Calculated properties

GGA-PBEsol predicts that GaInNSb (P2₁/m, No. 11) has a wavenumber of the lowest-lying optical phonon at the Brillouin zone centre (negative if imaginary) of -297.9 cm-1.
PET-MAD-S 1.6 (machine-learned potential) predicts that zircon-type yttrium orthovanadate has a cell volume per atom of 13.3 A^3/atom. In experiments on YVO4 (I41/amd), the volume is 13.28 Å³/atom (diffraction).
r2SCAN+rVV10 gives NiSe₂ (nickel diselenide) (P3̄m1, No. 164) a cell volume per atom of 18.0 A^3/atom. In experiments on NiSe2 (Pa-3), the volume is 17.65 Å³/atom (diffraction).
OFR2 gives CdCs₂H₄ (I4/mmm, No. 139) a cell volume per atom of 19.6 A^3/atom.
GGA-PBEsol gives Ba₃Cu₂O₅S₂Sc₂ (I4/mmm, No. 139) (uniaxial strain ε = -0.75% along [001]) an elastic strain energy of 0.211 meV atom⁻¹ and a longitudinal stress in uniaxial tension (+) or compression (−) of -0.558 GPa.
SCAN gives Se₂Te (P4₁2₁2, No. 92) (remark: doubtful: it includes the strain energy of another functional's geometry) an E_f of 0.09 eV/atom.
HSE predicts that F₈MgSrZn₂ (Cmmm, No. 65) has a calculated E_g of 7.25 eV.
r²SCAN gives As₃Be₂PSi₂ (C2, No. 5) a mean electronic dielectric constant ε_∞ of 9.413 and an isotropically averaged refractive index n(λ → ∞) of 3.068.
PET-MAD-S 1.6 (machine-learned potential) gives InAl4N5 (Imm2) (-3% biaxial strain in the (001) plane) an elastic strain energy of 18.53 meV atom⁻¹ and an average in-plane stress (tensile positive) of -9.074 GPa.
r2SCAN+D3(BJ) gives triclinic CaGe₂O₅ a mean electronic dielectric constant ε_∞ of 3.545 and an isotropically averaged refractive index n(λ → ∞) of 1.883.
GGA-PBEsol predicts that Al₂SrTe₄ (P4/nbm, No. 125) has an ε_s of 11.7.
HSEsol+SOC gives Sc2HfO5 (Cmcm) a calculated E_g of 6.50 eV.
HSE predicts that Al₃As₅B₂ (R3m, No. 160) ((101̄0)-plane biaxial strain: -2.4%) has a calculated lowest direct bandgap of 1.036 eV, an elastic strain energy of 15.01 meV atom⁻¹ and an average in-plane stress (tensile positive) of -5.388 GPa.
HLE17 gives AlAs₄B₂Ga (Pm, No. 6) a m_e* of 0.11 m_0.
LDA gives La3GeSe2 (C2/m) a density of electronic states g(E) within roughly 0.4 eV on either side of the Fermi level of 0.401 states/eV per atom.
MS-B86bl gives zincblende aluminum nitride (uniaxial strain ε = +1.5% along [001]) an elastic strain energy of 1.360 meV atom⁻¹ and a longitudinal stress in uniaxial tension (+) or compression (−) of 2.928 GPa.